Within GGA-PBEsol, wurtzite indium(III) nitride (-1.5% biaxial strain in the (0001) plane) is found to have an incompressibility of 148 GPa. As measured, InN (wurtzite, P63mc) has a bulk modulus of 125.5 GPa (fitted with unusually high pressure derivative 12.7, angle-dispersive X-ray diffraction).
Within PET-MAD-S 1.6 (machine-learned potential), TaVN in P3m1 is found to have an incompressibility of 243 GPa.
Within GGA-PBEsol, rock-salt thallium(I) bromide is found to have an incompressibility of 21 GPa. In the lab, TlBr (Pm-3m) shows a bulk modulus of 22.4 GPa (adiabatic).
Within PET-OMAD-S (machine-learned potential), Mg4Ag3PdSb4 in P-43m is found to have an incompressibility of 66 GPa.
hawleyite (cadmium sulphide) was studied in GGA-PBEsol, where its incompressibility equals 61 GPa. Experimentally, CdS (hexagonal, P63mc) has a bulk modulus of 59 GPa (polycrystal, 293 K).
antifluorite Na2S in Fm-3m (-1% biaxial strain in the (001) plane) was studied in GGA-PBEsol, where its incompressibility equals 32 GPa. When unstrained Na2S (antifluorite, Fm-3m) is measured, the bulk modulus is 49.4 GPa.
Within GGA-PBEsol, Pd2CuIn in P3m1 is found to have an incompressibility of 139 GPa.
Within PET-OMAD-S (machine-learned potential), ordered Zn0.5Cd0.5Te in P-4m2 is found to have an incompressibility of 42 GPa.
HfNbN in P4/nmm was studied in GGA-PBEsol, where its incompressibility equals 224 GPa.
Within PET-OMAD-S (machine-learned potential), scandium diboride (ScB2) in P6/mmm (on the lattice of YB2) is found to have an incompressibility of 88 GPa. In experiments on ScB2 (P6/mmm), the bulk modulus is 196 GPa (powder, high-pressure X-ray diffraction).
Within PET-OMat-S (machine-learned potential), Ag2Ga3 in P-3m1 is found to have an incompressibility of 65 GPa.
Within PET-OMat-S (machine-learned potential), NbW2CN2 in P-6m2 is found to have an incompressibility of 345 GPa.
WRhCo2 in P4/mmm was studied in MACE-MPA-0 (machine-learned potential), where its incompressibility equals 279 GPa.
Within GGA-PBEsol, rock-salt TiN in Fm-3m is found to have an incompressibility of 300 GPa. As measured, TiN (Fm-3m) has a bulk modulus of 292 GPa.
Within MACE-MPA-0 (machine-learned potential), Ga2InAs2Sb in I-4m2 is found to have an incompressibility of 51 GPa.
Within PET-OMAD-S (machine-learned potential), ordered PbTe0.25Se0.75 in Pm-3m is found to have an incompressibility of 46 GPa.
Within GGA-PBEsol, wurtzite zinc sulphide (at 10 GPa) is found to have an incompressibility of 121 GPa. In the lab, ZnS (P63mc) at ambient pressure shows a bulk modulus of 76.4 GPa (single crystal).
LaCu2 in P6/mmm (on the lattice of LaGa2) was studied in LDA, where its incompressibility equals 43 GPa.
Within GGA-PBEsol, zinc-blende aluminum arsenide in F-43m (-0.8% biaxial strain in the (110) plane) is found to have an incompressibility of 75 GPa. As measured, unstrained AlAs (zincblende, F-43m) has a bulk modulus of 77 GPa.
L12 Pt3Zn in Pm-3m was studied in PET-OMAD-S (machine-learned potential), where its incompressibility equals 214 GPa.
K4H3I in Pm-3m was studied in LDA, where its incompressibility equals 16 GPa.
Within GGA-PBEsol, LaB2C2 in P4/mbm is found to have an incompressibility of 173 GPa.
Within GGA-PBEsol, Heusler HfNi2Al in Fm-3m is found to have an incompressibility of 174 GPa.
Within PET-OMat-S (machine-learned potential), IrCuAl2 in P4/mmm is found to have an incompressibility of 159 GPa.
full-Heusler TiRu2Al was studied in GGA-PBEsol, where its incompressibility equals 229 GPa.
Within PET-OMAD-S (machine-learned potential), TaIrCu2 in P4/mmm is found to have an incompressibility of 229 GPa.
Within r²SCAN, TaWMoRu in F-43m is found to have an incompressibility of 283 GPa.
ordered Mg0.5Hg0.5S in P-4m2 was studied in GGA-PBEsol, where its incompressibility equals 58 GPa.
Within GGA-PBEsol, RhNiAl2 in P4/mmm is found to have an incompressibility of 191 GPa.
Within PET-OMat-S (machine-learned potential), VWN2 in Imm2 is found to have an incompressibility of 364 GPa.
Within GGA-PBEsol, ordered In0.5Al0.5N in R3m (+0.5% biaxial strain in the (0001) plane) is found to have an incompressibility of 158 GPa.
Within PET-OMAD-S (machine-learned potential), TaMo3 in Cmmm is found to have an incompressibility of 239 GPa.